First-principles data

| formula | space group | system | theory | remark | result | lab value |
|---|---|---|---|---|---|---|
| Mg4PdIn | I422 | - | PET-OMat-S (machine-learned potential) | - | minimum optical phonon frequency ω_min at the Γ point (imaginary modes negative) 84.16 cm-1 | - |
| Hg4S3Se | Pmn21 | - | Stillinger-Weber (force field) | - | minimum optical phonon frequency ω_min at the Γ point (imaginary modes negative) 50.74 cm-1 | - |
| MgZn2O3 | Immm | - | GGA-PBEsol | - | lattice parameter a 3.012 Å; length of lattice vector b 4.253 Å; length of lattice vector c 9.010 Å; volumetric mass density 5.841 g/cc; mean distance to the closest neighbouring atom 2.116 Å | - |
| Hf2WC3 | P-3m1 | - | LAK | - | calculated electronic band gap 0.0 eV | - |
| Mg3ZnSe4 | P-43m | - | PBEsol+D3(BJ) | - | hole effective mass mh* harmonically averaged over directions 0.414 m₀ | - |
| m-ZrO2 | - | uniaxial strain ∥ [010]: -2.4% | GGA-PBEsol | - | atomic volume 12 A^3/atom | unstrained ZrO2 (P21/c): volume 11.70 Å³/atom (diffraction) |
| Fe6CoNi3 | Amm2 | - | SOGGA | - | density of electronic states g(E) within roughly 0.4 eV on either side of the Fermi level 1.161 states/eV per atom; spin polarisation in the vicinity of the Fermi level -0.35 %; maximum local spin moment 2.437 μ_B | - |
| GdOBr | P4/nmm | - | HSE06 hybrid DFT | - | maximum local spin moment 6.816 μ_B | - |
| HSF | P212121 | - | rVV10 | doubtful: it relaxed to a cell whose proportions differ from the given one's by over 8% | atomic volume 12 A^3/atom | - |
| ZrScPd4Zn6 | I4mm | - | HSE06 hybrid DFT | - | atomic volume 16 A^3/atom | - |
| Ti5MoAu2 | P-4m2 | - | DFT-LDA | - | atomic volume 15 A^3/atom | - |
| Pd2ZnAl | P4/mmm | - | r2SCAN meta-GGA | - | enthalpy of formation -0.8 eV atom⁻¹ | - |
| GeSi9 | R3m | - | PET-OMat-S (machine-learned potential) | - | enthalpy of formation 0.0 eV atom⁻¹ | - |
| AlB4N3P2 | Imm2 | - | PET-MAD-S 1.6 (machine-learned potential) | - | atomic volume 9 A^3/atom | - |
| NaCaCdSb | F-43m | - | r2SCAN meta-GGA | doubtful: the gap is so narrow that the bands may be inverted | conduction-band effective mass 0.46 m₀ | - |
| MgCu2GeTe4 | I-42m | - | r2SCAN meta-GGA | - | enthalpy of formation -0.3 eV atom⁻¹ | - |
| Zr4Mo4Al3Ga | Amm2 | biaxial ε∥ = +1.2%, (001) plane | PET-OMat-S (machine-learned potential) | - | E(ε) − E(0) 4.328 meV/atom; ⟨σ∥⟩ (tension positive) 3.059 GPa | - |
| Li4Ag3AuS4 | C2/m | - | r2SCAN meta-GGA | - | average distance from Ag to its 2 nearest neighbors 2.402 Å; average distance from Au to its 2 nearest neighbors 2.335 Å | - |
| ZnGa2SiAsP3 | Cm | - | RPA@r2SCAN | - | ΔE_mix vs. I-42m ZnGa2SiAs4 and I-42m ZnGa2SiP4 5.979 meV/atom | - |
| SrMgO2 | P3121 | - | GGA-PBEsol | - | static k value 13 | - |
| LaCuGa2 | R-3m | in the LaAuGa2 lattice | PET-OMAD-S (machine-learned potential) | without LO-TO splitting | highest phonon wavenumber at q = 0 (without LO–TO splitting) 160 cm-1 | - |
| NbRhCoZn | I-4m2 | P = 20 GPa | PET-MAD-S 1.6 (machine-learned potential) | without LO-TO splitting | highest phonon wavenumber at q = 0 (without LO–TO splitting) 266 cm-1 | - |
| CsCuC2 | P42/mmc | uniaxial strain ∥ [110]: +0.75% | HSE06+BSE | - | binding energy of the lowest Q = 0 exciton 0.712 eV | - |
| ZrPtSi | Pnma | - | r2SCAN meta-GGA | without LO-TO splitting | highest phonon wavenumber at q = 0 (without LO–TO splitting) 382 cm-1 | - |
| HgInPTe | R3m | biaxial ε∥ = -1.5%, (10-10) plane | r2SCAN meta-GGA | without LO-TO splitting | highest phonon wavenumber at q = 0 (without LO–TO splitting) 297 cm-1 | - |
| Hf3GeO8 | Pmmm | - | r2SCAN meta-GGA | - | volumetric mass density 8.611 g/cc; mean distance to the closest neighbouring atom 2.011 Å; lattice parameter a 3.143 Å; length of lattice vector b 6.680 Å; length of lattice vector c 6.761 Å; mean bond length between the Hf site and its 6 nearest neighbours 2.071 Å | - |
| Mo2GaC | P-6m2 | - | HSE06 hybrid DFT | - | density of electronic states g(E) within roughly 0.2 eV on either side of the Fermi level 0.385 states/eV per atom; Fermi-surface average of vF 5.209 10⁵ m/s | - |
| BeZnSi2Bi4 | I-4 | - | N12 | - | minimum optical phonon frequency ω_min at the Γ point (imaginary modes negative) 43.06 cm-1 | - |
| Ba2Zn4Bi3P | C222 | biaxial ε∥ = +1.5%, (001) plane | SOGGA | - | atomic volume 25 A^3/atom | - |
| Nb2CoAl8 | P4/mmm | - | GGA-PBEsol | without LO-TO splitting | highest phonon wavenumber at q = 0 (without LO–TO splitting) 393 cm-1 | - |
| Sn3GeO8 | C2/m | - | rigid-ion Morse (force field) | - | atomic volume 11 A^3/atom | - |
| Pb5Si3 | Cm | in the Sn5Si3 lattice | r2SCAN meta-GGA | - | density of electronic states g(E) within roughly 0.2 eV on either side of the Fermi level 0.094 states/eV per atom | - |